Compound	Symmetry	Case	experimental value	Functional	Remark	Result
ordered Mg0.375Cd0.125Zn0.5O	P3m1	point defect V_O (q = 0) (site 3 of 8), 48 atoms per supercell	-	CAM-B3LYP	-	computed largest gap near EF 4.844 eV; computed gap between the highest occupied and lowest unoccupied levels 4.844 eV
ordered In0.5Ga0.5Se	Pmma	-	-	HSE06+D3(BJ)	-	computed largest gap near EF 1.467 eV; computed gap between the highest occupied and lowest unoccupied levels 1.467 eV
PbCa2SrTe4	P2/m	point defect I_Te (next to 3 Ca, 1 Pb and 2 Sr), 1/16 substitution	-	r2SCAN meta-GGA	-	computed largest gap near EF 2.381 eV; computed gap between the highest occupied and lowest unoccupied levels 0.000 eV
BaS3	P21212	point defect La_Ba (10-fold site), 1/8 substitution	BaS3 (P-421m): band gap 2.51 eV (nanostructure, diffuse reflectance)	HSE06 hybrid DFT	doubtful	computed largest gap near EF 1.258 eV; total spin magnetic moment of the cell 1 μ_B
B-V2O5	-	-	V2O5 (orthorhombic Pmmn): optical gap 2.11 eV (powder, 300 K, UV-vis diffuse reflectance)	SCAN	-	computed largest gap near EF 1.749 eV; computed gap between the highest occupied and lowest unoccupied levels 1.749 eV
rhombohedral NbKO3	-	-	-	HSE06 hybrid DFT	-	computed largest gap near EF 3.684 eV; computed gap between the highest occupied and lowest unoccupied levels 3.684 eV
AgSc5S8	I-4m2	-	-	DD-PBE0	-	computed largest gap near EF 2.423 eV; computed gap between the highest occupied and lowest unoccupied levels 2.423 eV
Ti2Al2BaO8	P-3	point defect Si_Al, 1/4 substitution	-	DFT (PBEsol)	-	computed largest gap near EF 4.492 eV; computed gap between the highest occupied and lowest unoccupied levels 0.000 eV
ordered Cd0.5Hg0.5S0.25Te0.75	Pmm2	-	-	HSE06 hybrid DFT	-	computed largest gap near EF 0.608 eV; computed gap between the highest occupied and lowest unoccupied levels 0.608 eV
gamma-TaNO	-	point defect Na_Ta (next to 4 N and 2 O), 1/16 substitution	undoped TaNO (C2/m): optical gap 2.15 eV (roughly, at an unstated temperature)	r2SCANh	doubtful: the cell isn't fully relaxed	computed largest gap near EF 2.158 eV; computed gap between the highest occupied and lowest unoccupied levels 2.158 eV
Ti3Sr2BaO9	P-3m1	point defect V_O (q = 0) (site 2 of 2), 30 atoms per supercell	-	HSE03	doubtful: the moment doesn't fit the electron count, so bands are partly filled on this k-mesh	computed largest gap near EF 1.977 eV; computed gap between the highest occupied and lowest unoccupied levels 0.000 eV; total spin magnetic moment of the cell 1.549 μ_B; largest atomic spin magnetic moment 0.180 μ_B
CsSbF4	C2	point defect Cl_F (1-fold site), 1/16 substitution	-	HSE06 hybrid DFT	-	computed largest gap near EF 5.519 eV; computed gap between the highest occupied and lowest unoccupied levels 5.519 eV
PdIrCs2O6	P-3m1	point defect V_O (q = 0), 30 atoms per supercell	-	HSE06 hybrid DFT	not the ground state	computed largest gap near EF 0.596 eV; computed gap between the highest occupied and lowest unoccupied levels 0.596 eV; total spin magnetic moment of the cell 7 μ_B; largest atomic spin magnetic moment 1.351 μ_B
Y2Mg3Si3N8	Pm	point defect Y_i (q = 0), 32 atoms per supercell	-	HSE06 hybrid DFT	doubtful	computed largest gap near EF 1.008 eV
AlGa4BP6	P3m1	point defect Al_B (q = 0), 48 atoms per supercell	-	HSE06 hybrid DFT	-	computed largest gap near EF 1.371 eV; computed gap between the highest occupied and lowest unoccupied levels 1.371 eV
HgCd2Mg3Te6	P3m1	point defect Cd_Mg (q = 0) (site 3 of 3), 48 atoms per supercell	-	HSE06 hybrid DFT	-	computed largest gap near EF 1.327 eV; computed gap between the highest occupied and lowest unoccupied levels 1.327 eV
Zn4Hg6Mg4SbTe13	P1	-	-	DFT (PBEsol)	-	computed largest gap near EF 0.323 eV; computed gap between the highest occupied and lowest unoccupied levels 0.000 eV
TaLaBa2O6	R-3	point defect Y_Ba, Y doping level: 12.5%	-	WC	-	computed largest gap near EF 3.618 eV; computed gap between the highest occupied and lowest unoccupied levels 0.000 eV
LaRbSiC4N8	I-4	-	-	HSE06 hybrid DFT	-	computed largest gap near EF 5.623 eV; computed gap between the highest occupied and lowest unoccupied levels 5.623 eV
AlGa4In2Sb7	Imm2	-	-	HSE06 hybrid DFT	-	computed largest gap near EF 0.630 eV; computed gap between the highest occupied and lowest unoccupied levels 0.630 eV
In2ZnSe4	P-42m	point defect V_Se (q = 0), 28 atoms per supercell	undoped In2ZnSe4 (phase not stated): band gap 1.82 eV (one of three discrepant reported values)	HSE06 hybrid DFT	-	computed largest gap near EF 2.032 eV; computed gap between the highest occupied and lowest unoccupied levels 2.032 eV
Sc4MgCaO8	R3m	point defect Cd_Sc (4-fold site), 1/16 substitution	-	HSE06 hybrid DFT	-	computed largest gap near EF 5.185 eV; computed gap between the highest occupied and lowest unoccupied levels 0.000 eV; total spin magnetic moment of the cell 1 μ_B; largest atomic spin magnetic moment 0.144 μ_B
Ag3TeSe3Br	R3m	point defect N_Se, 1/12 substitution	-	HSE06 hybrid DFT	-	computed largest gap near EF 1.611 eV; computed gap between the highest occupied and lowest unoccupied levels 0.000 eV
Zn6S3SeTe2	Cm	-	-	DD-RSH-CAM	-	computed largest gap near EF 2.142 eV; computed gap between the highest occupied and lowest unoccupied levels 2.142 eV
KN2O2SF5	P21/m	-	-	r2SCAN+rVV10	-	computed largest gap near EF 4.132 eV; computed gap between the highest occupied and lowest unoccupied levels 4.132 eV
ordered Mg0.5Hg0.5Se	P1	point defect Au_Hg (site 2 of 2), Au doping level: 25%	-	r2SCAN+D4	doubtful	computed largest gap near EF 0.650 eV
Li3VOF5	P1	neutral Li vacancy (site 1 of 3), 30-atom cell	-	DD-RSH-CAM	doubtful	computed largest gap near EF 5.457 eV
Ba2SrTi3O9	Cmm2	-	-	DD-RSH-CAM	-	computed largest gap near EF 4.176 eV; computed gap between the highest occupied and lowest unoccupied levels 4.176 eV
Fe3Al2Si3	P-1	-	band gap 0.18 eV (polycrystal, Arrhenius plot of resistivity)	vdW-DF-cx	-	computed largest gap near EF 0.234 eV; computed gap between the highest occupied and lowest unoccupied levels 0.234 eV
ordered Sn0.75Ge0.25SSe	-	point defect V_Se (q = 0) (site 1 of 4) in a sheet, 36 atoms per supercell	-	HISS	-	computed largest gap near EF 1.411 eV; computed gap between the highest occupied and lowest unoccupied levels 1.411 eV
Sn3GeSi8	P3m1	-	-	HISS	-	computed largest gap near EF 0.728 eV; computed gap between the highest occupied and lowest unoccupied levels 0.728 eV
Mg2AgInS4	I-42m	Bi substituting for S, 12.5% Bi	-	r2SCAN+D4	-	computed largest gap near EF 0.261 eV; computed gap between the highest occupied and lowest unoccupied levels 0.210 eV